When CsRbGeSe2S (C2/m) is calculated with r2SCAN+rVV10, the volume is 34.2 Å³/atom.
We ran r2SCAN+rVV10 on CoPdSe4 (#10) and found that its volume is 18.8 Å³/atom.
We ran r2SCAN on Cu3Mo2O8(OH)2 (#2) and found that its volume is 12.2 Å³/atom. In experiments on it, the volume is 12.19 Å³/atom (296 K, diffraction).
When Ce2Ni3OsSi4 (#115) is calculated with r2SCAN, the volume is 15.6 Å³/atom.
When ScMgZnSn (Pmmm) is calculated with r2SCAN, the volume is 19.8 Å³/atom.
When Ca3Mg2Al7 (#166) is calculated with r2SCAN, the volume is 21.4 Å³/atom.
We ran r2SCAN+U on RaMn(CO3)F2 (P63/m) and found that its volume is 13.6 Å³/atom.
When C16H16O5 (#4) is calculated with r2SCAN+rVV10, the volume is 8.7 Å³/atom.
When MnIr2Al8 (#71) is calculated with r2SCAN, the volume is 14.8 Å³/atom.
When Rb3Ag2HgCl9 (#164) is calculated with r2SCAN+rVV10, the volume is 26.7 Å³/atom.
When Ag7Se3F (#8) is calculated with r2SCAN, the volume is 19.5 Å³/atom.
When La3GeC (Pmc21) is calculated with r2SCAN, the volume is 27.0 Å³/atom.